First-principles data

Calculations on a slab model of the (100) surface of Rb₂NiSb₂ (around 7 Å in thickness, indices relative to the ordered structure's axes) with r2SCAN meta-GGA yield a computed bandgap of 0.6 eV.
Calculations on a sheet of Ac2SiBr2 [P-3m1] (1 layer) with HISS yield a computed bandgap of 1.1 eV.
With HSE12, we obtain for Ca₂AuBi [#225] (remark: doubtful: the gap is so narrow that the bands may be crossed or inverted) a computed bandgap of 0.0 eV.
With HSE06 hybrid DFT, we obtain for YNiCuSi₂ [#119] a computed bandgap of 0.0 eV.
Calculations on Sr₃BeN₂O(110) surface [#123] (10.6 Å slab) with HISS yield a computed bandgap of 2.1 eV.
With PBEsol+DMFT, we obtain for Ti3VO8 [Immm] a computed bandgap of 0.3 eV.
With r2SCAN meta-GGA, we obtain for CdI2-type platinum dioxide a computed bandgap of 1.6 eV. When PtO2 (P-3m1) is measured, the band gap is 1.8 eV (nanostructure, quoted from Jin et al.).
Calculations on MgAuP [#156] with HISS+SOC yield a computed bandgap of 0.0 eV.
Calculations on HfCo₄Ge₆ [#121] with WC yield a computed bandgap of 0.0 eV.
With HSE06 hybrid DFT, we obtain for the (100) surface of Pd6SnTe2 [I4mm] (6.0 Å film) a computed bandgap of 0.0 eV.
With r2SCAN meta-GGA, we obtain for Ag₃AuSn₄Sb₄ [#215] a computed bandgap of 0.0 eV.
With HSE06 hybrid DFT, we obtain for TlHgCl₃ [#62] a computed bandgap of 3.6 eV. When TlHgCl3 (Pnma) is measured, the band gap is 2.74 eV (single crystal, 292 K, optical absorption edge).
With EV93, we obtain for a (100) film of Pd4Au4Bi (about 9 Å thick (on the ordered crystal's own axes)) a computed bandgap of 0.0 eV.
With HSE06 hybrid DFT, we obtain for a slab model of the (11-20) surface of RhCo₃Pt (roughly 8 Å in thickness, outermost Rh sites occupied by Ir) a computed bandgap of 0.0 eV.
With HISS, we obtain for strontium iodide [#61] a computed bandgap of 5.3 eV.
Calculations on a slab model of the (11-20) surface of BaAlSnH (~11 Å thick, indexed on the ordered crystal's axes, outermost H replaced by F) with WC yield a computed bandgap of 0.4 eV.
With HSE06 hybrid DFT, we obtain for LiVSe2 [R3m] a computed bandgap of 0.9 eV.
With r2SCAN+SOC, we obtain for La₃Pd₂CuAl₃(10-10) surface [#189] (12.5 Å slab) a computed bandgap of 0.0 eV.
With rev-vdW-DF2, we obtain for LaPbO [#129] a computed bandgap of 0.0 eV.
Calculations on Sr₂CaBN₃(110) surface [#123] (5.2 Å slab) with r2SCAN meta-GGA yield a computed bandgap of 1.4 eV.
With r2SCAN meta-GGA, we obtain for MoNi₅ [#189] a computed bandgap of 0.0 eV.
Calculations on MgPd₅Ag₄(110) surface [#123] (6.7 Å slab) with HSE06 hybrid DFT yield a computed bandgap of 0.0 eV.
Calculations on Zn2HfO4 [C2/m] with DD-PBE0 yield a computed bandgap of 5.2 eV.
With DD-r2SCANH, we obtain for RbKMn2Cl6 [Cmmm] a computed bandgap of 5.4 eV.